- Li2BaPH in Cmcm: DFT-PBEsol directionally averaged hole effective mass (harmonic mean) 0.392 m_e
- WRhNi2 in P4/mmm: DFT-PBEsol cell volume per atom 12.4 Å³ per atom
- Zr8V in I4/mmm: DFT-PBEsol (remark: not the ground state; doubtful) D(E) averaged from about 0.2 eV below to about 0.2 eV above EF 1.554 states/eV per atom
- K4CdCl6 in R-3c, +3% biaxial strain parallel to (0001): revM06 computed Eg (direct) 7.006 eV
- Cs4RbKSb2 in P-6m2: DFT (r2SCAN) computed VBM–CBM gap 0.48 eV
- Sc5RhPd4 in P4/mmm, +2% biaxial strain in the (100) plane, other dimensions held: DFT (r2SCAN) computed VBM–CBM gap 0.00 eV
- HgP2 in P6_3/mmc, +3% biaxial strain parallel to (0001): r²SCAN+D3(BJ) cell volume per atom 23.3 Å³ per atom
- Ag5Se2Cl in C2/m, +1.6% biaxial strain in the (001) plane: r²SCAN0 computed VBM–CBM gap 2.40 eV
- MgSiAsP in C2, I212121 order: GW (G0W0 from r²SCAN) computed VBM–CBM gap 2.00 eV
- C16H6F4N2O2 in P21/c: rVV10 computed Eg (direct) 0.927 eV
- TiS2 in P42/mnm: DFT (LDA) enthalpy of formation -1.37 eV/atom; vs measured: TiS2 (P-3m1): formation enthalpy -1.406 eV/atom (powder, thermochemical tables of Kubaschewski et al.)
- Mg2V2O7 in C2/m: hybrid DFT (HSE06) cell volume per atom 12.0 Å³ per atom; vs measured: Mg2V2O7 (P-1): volume 12.13 Å³/atom (diffraction)
- Hf2FeCu3Al2 in P3m1: r²SCAN+rVV10 D(E) averaged from about 0.2 eV below to about 0.2 eV above EF 0.695 states/eV per atom
- Sr3Ca3As4Bi2 in P-62m: hybrid DFT (HSE06) computed Eg (direct) 1.085 eV
- TiAgGe2 in P4/nmm: HSE03 (remark: without LO-TO splitting) highest phonon wavenumber at q = 0 (without LO–TO splitting) 241 cm-1
- AsAt3 in R-3: PET-MAD-S 1.6+D3(BJ) (machine-learned potential) bulk elastic modulus 10 GPa
- Co6NbSi4 in P-6m2: DFT-PBEsol D(E) averaged from about 0.4 eV below to about 0.4 eV above EF 0.798 states/eV per atom
- Bi2AlS4Cl in C2/m: PET-OMAD-S (machine-learned potential) enthalpy of formation -0.74 eV/atom
- FeRhNi4 in Amm2: PET-OMat-S (machine-learned potential) cell volume per atom 11.6 Å³ per atom
- FePt2 in I4_1/amd, treated as non-magnetic: hybrid DFT (HSE06) D(E) averaged from about 0.4 eV below to about 0.4 eV above EF 0.840 states/eV per atom, total energy with respect to the ferromagnetically initialised solution 3150 meV per Fe atom
- MnFePdNi in Pmmm, pressure: 3 GPa: DFT-PBEsol D(E) averaged from about 0.4 eV below to about 0.4 eV above EF 0.906 states/eV per atom, maximum local spin moment 3.122 μB
- YNi2TaO6 in R3: DFT-PBEsol me* 3.05 m_e
- L10 NiPt, [001], [100] shear strain component = +4.5%: DFT (LDA) D(E) averaged from about 0.2 eV below to about 0.2 eV above EF 1.796 states/eV per atom, mean magnitude of the group velocity on the Fermi surface 2.909 10⁵ m/s, degree of spin polarisation around EF -21.72 %, maximum local spin moment 0.415 μB, strain energy Es 10.99 meV/atom, stress in shear 6.075 GPa; vs measured: unstrained Ni0.5Pt0.5 (alloy, Fm-3m): ordered moment 0.28 μB (for Ni, magnetic diffuse neutron scattering)
- Ge2SeTe in R3m, R3m order with 55% unlike pairs: rev-vdW-DF2 cell volume per atom 26.8 Å³ per atom